Simulation summary

When NaFeO2 (Pna21) is measured, the volume is 13.60 Å³/atom (diffraction). beta-NaFeO2 was studied in revPBE+D3, where its V/N equals 13.6 A^3/atom.
Measurements on CaTe (Fm-3m) find a volume of 31.93 Å³/atom (diffraction). Within revTPSS, rock-salt CaTe (Fm-3m) is found to have a V/N of 32.4 A^3/atom.
Experimentally, Dy4GaSbS9 (Aea2) has a volume of 21.73 Å³/atom (293 K, diffraction). Within DFT (PBE), Dy4GaSbS9 (Aea2, #41) is found to have a V/N of 22.2 A^3/atom.
Within vdW-DF2, B20 PtAl is found to have a V/N of 16.0 A^3/atom.
In experiments on Cd4P2I3 (Pbca), the volume is 28.83 Å³/atom (diffraction). Within revTPSS, Cd4P2I3 (Pbca, #61) is found to have a V/N of 29.1 A^3/atom.
In experiments on IrSi (Pnma), the volume is 13.99 Å³/atom (diffraction). orthorhombic IrSi was studied in rVV10, where its V/N equals 14.8 A^3/atom.
In experiments on AgTe (Pnma), the volume is 25.74 Å³/atom (diffraction). Within DFT (PBE), AgTe (Pnma) is found to have a V/N of 27.3 A^3/atom.
When Li2WO4 (R-3) is measured, the volume is 13.61 Å³/atom (diffraction). phenacite-type Li2WO4 was studied in rVV10, where its V/N equals 13.7 A^3/atom.
Experimentally, CdIn2Te4 (I-4) has a volume of 34.10 Å³/atom (diffraction). Within optB88-vdW, defect chalcopyrite CdIn2Te4 (I-4, #82) is found to have a V/N of 36.2 A^3/atom.
Experimentally, Fe2P (P-62m) has a volume of 10.77 Å³/atom (diffraction). Within vdW-DF3-opt2, Fe2P (P-62m) is found to have a V/N of 10.8 A^3/atom.
In experiments on Nb (Im-3m), the volume is 18.07 Å³/atom (diffraction). Within HSE06+D3, Nb is found to have a V/N of 16.9 A^3/atom.
As measured, GaBO3 (R-3c) has a volume of 8.53 Å³/atom (100 K, diffraction). Within revPBE, calcite-type GaBO3 is found to have a V/N of 9.1 A^3/atom.
Experiment gives CdSO4 (Pmn21) a volume of 12.12 Å³/atom (diffraction). alpha-CdSO4 (Pmn21, #31) was studied in vdW-DF2, where its V/N equals 13.2 A^3/atom.
Measurements on CaBr2 (Pnnm) find a volume of 32.74 Å³/atom (diffraction). orthorhombic CaBr2 was studied in vdW-DF-cx, where its V/N equals 32.0 A^3/atom.
Experimentally, Li2Pt3B (P4332) has a volume of 12.84 Å³/atom (diffraction). Within optB86b-vdW, Li2Pt3B (P4332, #212) is found to have a V/N of 13.1 A^3/atom.
As measured, Cr5B3 (I4/mcm) has a volume of 9.91 Å³/atom (diffraction). Cr5B3 (I4/mcm, #140) was studied in r²SCAN+D4, where its V/N equals 8.9 A^3/atom.
In experiments on Pb3O4 (P42/mbc), the volume is 18.20 Å³/atom (293 K, diffraction). Within HSE06+D3, Pb3O4 (P42/mbc) is found to have a V/N of 17.9 A^3/atom.
Pt2B (P63/mmc) was studied in rev-vdW-DF2, where its V/N equals 12.8 A^3/atom.
As measured, SnTe (Fm-3m) has a volume of 31.45 Å³/atom (diffraction). Within optB86b-vdW, rock-salt SnTe (Fm-3m) is found to have a V/N of 32.1 A^3/atom.
In experiments on Si3N4 (P63/m), the volume is 10.40 Å³/atom (295 K, diffraction). Within r²SCAN+D3, γ-Si3N4 is found to have a V/N of 8.2 A^3/atom.
CaAlSiN3 (Cc, #9) was studied in DFT (r2SCAN), where its V/N equals 11.7 A^3/atom.
When KCu4AsS4 (P21) is measured, the volume is 19.65 Å³/atom (293 K, diffraction). KCu4AsS4 (P21, #4) was studied in r²SCAN-L, where its V/N equals 19.6 A^3/atom.
Experimentally, Ag2MoI4O14 (C2/c) has a volume of 14.80 Å³/atom (293 K, diffraction). Ag2MoI4O14 (C2/c) was studied in DFT (PBE), where its V/N equals 15.8 A^3/atom.
When ZnAs2 (P21/c) is measured, the volume is 23.29 Å³/atom (diffraction). ZnAs2 (P21/c) was studied in r²SCANh, where its V/N equals 23.2 A^3/atom.